DFT results

Within r²SCAN+rVV10, Sr5Bi2Te2Se6 in P-3m1 is found to have an average volume per atom of 31 Å³ per atom.

AgAlGeSe4 in I-4 was studied in r2SCAN, where its average volume per atom equals 25 Å³ per atom.

pyrochlore Lu2Mn2O7 was studied in HSE06, where its average volume per atom equals 11 Å³ per atom.

Within r²SCAN+rVV10, AlGeTe in R-3m is found to have an average volume per atom of 28 Å³ per atom.

Experiment gives Cu3Mo2O8(OH)2 (P-1) a volume of 12.19 Å³/atom (296 K, diffraction). Cu3Mo2O8(OH)2 in P-1 was studied in r²SCAN+U, where its average volume per atom equals 12 Å³ per atom.

Measurements on TaCo3 (Pm-3m) find a volume of 12.36 Å³/atom (diffraction). gamma′-TaCo3 was studied in r2SCAN, where its average volume per atom equals 12 Å³ per atom.

As measured, Na6(PO4)2·H2O (C2/c) has a volume of 11.35 Å³/atom (diffraction). Within r²SCAN+rVV10, Na6(PO4)2·H2O in C2/c is found to have an average volume per atom of 11 Å³ per atom.

β-niobium subnitride in P-31m was studied in r2SCAN, where its average volume per atom equals 13 Å³ per atom.

V2ZnC in P63/mmc was studied in r2SCAN, where its average volume per atom equals 12 Å³ per atom.

Within r²SCAN+rVV10, Ca5Bi2Te2S6 in P-3m1 is found to have an average volume per atom of 26 Å³ per atom.

Within r2SCAN, Li3LaS3 in R-3 is found to have an average volume per atom of 21 Å³ per atom.

In experiments on Sr2GeN2 (P42/mbc), the volume is 18.74 Å³/atom (diffraction). Within r²SCAN+rVV10, β-Sr2GeN2 is found to have an average volume per atom of 19 Å³ per atom.

Fe2Ni5Al in P4/mmm was studied in r2SCAN, where its average volume per atom equals 11 Å³ per atom.

Within r2SCAN, CaNdNiO4 in I4mm is found to have an average volume per atom of 12 Å³ per atom.

ZnBe3O4 in I-42m was studied in r2SCAN, where its average volume per atom equals 8 Å³ per atom.

MnCo5Ga2 in P4/mmm was studied in r2SCAN, where its average volume per atom equals 12 Å³ per atom.

Within r2SCAN, CuMg2GaS4 in I-4 is found to have an average volume per atom of 21 Å³ per atom.

Within r2SCAN, Ti3NbC in C2/m is found to have an average volume per atom of 15 Å³ per atom.

Within r2SCAN, quaternary Heusler MnCoNiSn in F-43m is found to have an average volume per atom of 14 Å³ per atom.

PbCl2-type barium bromochloride in Pnma was studied in r²SCAN+rVV10, where its average volume per atom equals 32 Å³ per atom.

Within r2SCAN, ScZr9Al2 in P4/mmm is found to have an average volume per atom of 22 Å³ per atom.

Ca3Bi2O in Pbam was studied in r²SCAN+rVV10, where its average volume per atom equals 26 Å³ per atom.

SrCoGe3 in I4mm was studied in r2SCAN, where its average volume per atom equals 19 Å³ per atom.

Mn3(P2O7)2 in P21/c was studied in r²SCAN+U, where its average volume per atom equals 12 Å³ per atom.

Rb2NaAsF6 in Fm-3m was studied in r2SCAN, where its average volume per atom equals 16 Å³ per atom.

In the lab, Na7Al3O8 (P-1) shows a volume of 12.83 Å³/atom (diffraction). Na7Al3O8 in P-1 was studied in r²SCAN+rVV10, where its average volume per atom equals 13 Å³ per atom.

ScRh3B2 in P6/mmm was studied in r2SCAN, where its average volume per atom equals 13 Å³ per atom.

Within r2SCAN, BaGdCuTe3 in Cmcm is found to have an average volume per atom of 32 Å³ per atom.

Ag2HgSiTe4 in I-42m was studied in r2SCAN, where its average volume per atom equals 32 Å³ per atom.

Experiment gives Sr3Fe2O7 (P4/mmm) a volume of 12.60 Å³/atom (diffraction). Sr3Fe2O7 in Cmcm was studied in r2SCAN, where its average volume per atom equals 12 Å³ per atom.

Experiment gives AlN (P63mc) a volume of 10.43 Å³/atom (diffraction). wurtzite aluminium nitride in P63mc was studied in r²SCAN+rVV10, where its average volume per atom equals 10 Å³ per atom.

SrInF5 in C2/c was studied in r2SCAN, where its average volume per atom equals 13 Å³ per atom.